First-principles data

At the derived from HSE06, and from the study of self-trapping (r2SCAN, with the carrier's self-interaction removed), with any spin-orbit correction level, SrSn₃F₁₂ in C2 shows a calculated separation of the self-trapped hole level from the CBM (any SOC correction included in the gap) of 1.66 eV. According to r2SCAN+U, Ba₂MgCrO₆ in Fm3̄m has an E_form of -2.57 eV per atom. According to r2SCAN, ordered HfGe₀.₅Si₀.₅O₄ in P1̄ has a magnetization M of 0.00 Bohr magnetons per atom. At the r2SCAN level, MgB₁₂C₂ in C2/c shows a D_calc of 2.67 g/cm³, a formation energy with respect to competing phases of -38 meV atom⁻¹ and a crystal binding energy relative to isolated atoms of 6.28 eV per atom. According to r2SCAN, HeLa₂Ru₄P₄ in Pm (treated as non-magnetic) has a calculated band gap E_g of 0.00 eV. According to HSE06, BeGeN₂ in I4̄2d has a calculated smallest direct gap of 4.52 eV. Measurements on BeGeN2 (Pmc21) find a band gap of 4.9 eV (powder, diffuse reflectance). According to HSEsol, BaPb26Se27 in Fm-3m has a D_calc of 8.24 g/cm³ and a formation energy with respect to competing phases of 0 meV atom⁻¹. According to r2SCAN+U, BaCu₃Ni₄(P₂O₇)₄ in P2 has an atomic volume of 11.2 Å³/atom. At the r2SCAN level, the H interstitial in Mo₅As₄ in I4/m shows a H binding energy (one added atom) of -0.55 eV, a volume occupied by a single inserted H atom of 3.6 Å³ and a change in total cell magnetisation on addition of one hydrogen atom of 0.00 μB. According to derived from HSE06, and from the study of self-trapping (r2SCAN, with the carrier's self-interaction removed), with any spin-orbit correction, NaCaBiWO₆ in R3 has a calculated separation of the self-trapped hole level from the CBM (any SOC correction included in the gap) of 1.39 eV. At the HSE06 level, TlIn2F7 in Cmmm shows a calculated smallest direct gap of 5.50 eV and a calculated band gap in the presence of spin-orbit coupling of 5.12 eV. At the r2SCAN level, a (112) slab of LaCo₂AsN in Cmcm (remark: on (112), with the saddle 0.04 eV below the gas) shows a r2SCAN E_act for surface dissociation of NH₃ (gas-phase initial state) of 0.00 eV.